Computed values

According to r²SCAN, orthorhombic V2MgO5 (Cmcm) has a net spin moment of 0.25 μB/atom.

At the PBEsol level, rhombohedral Sn2Fe3 (R-3m) (at 6 GPa) shows a net spin moment of 1.16 μB/atom. In the lab, Sn2Fe3 (R-3m) shows a net moment of 1.26 μB/atom (roughly, at 5 K, by magnetometry, on a single crystal).

At the HSE12s level, rhombohedral ZrNiO3 (R-3) shows a net spin moment of 0.40 μB/atom.

At the PBEsol level, orthorhombic AlCoPt (Pnma) shows a net spin moment of 0.34 μB/atom.

According to PBEsol, tetragonal TaTiO4 (I41/a) (at 20 GPa) has a net spin moment of 0.16 μB/atom.

At the optPBE-vdW level, rhombohedral OsAs6O12 (R-3) shows a net spin moment of 0.11 μB/atom.

At the PBEsol level, Rh2O3(II)-type Fe2O3 (Pbcn) shows a net spin moment of 0.40 μB/atom. Measurements on Fe2O3 (maghemite (γ)) find a saturation moment per atom of 0.472 μB (0 K).

At the rev-vdW-DF2 level, monoclinic Sn2VTiS8 (P2/m) (+2% (001) biaxial strain) shows a net spin moment of 0.05 μB/atom.

At the AM05 level, tetragonal CuMn2Ge (P4/mmm) (moments alternating up-down-up-down) shows a net spin moment of 0.00 μB/atom.

At the HSE06 level, orthorhombic Pt2Ni3Co5 (Amm2) shows a net spin moment of 1.32 μB/atom.

At the r²SCAN level, tetragonal CoRb2F4 (I4/mmm) (uniaxial [110] strain of +1%) shows a net spin moment of 0.43 μB/atom.

At the LDA level, cubic Au3MoTe4 (P-43m) shows a net spin moment of 0.07 μB/atom.

According to PBEsol, monoclinic Mn2Mg2S3Te (Cm) (parallel spin alignment) has a net spin moment of 1.25 μB/atom.

According to PBEsol, tetragonal MnBeO2 (I-42d) (same cell size and shape as BeMgO2) has a net spin moment of 1.25 μB/atom.

At the PBEsol level, tetragonal Sn2ZnNi9 (P4/mmm) (same cell size and shape as Ni9ZnGa2) shows a net spin moment of 0.11 μB/atom.

At the LDA+U level, cubic Ni2GeO4 (Fd-3m) (uniaxial [110] strain of +3%) shows a net spin moment of 0.57 μB/atom.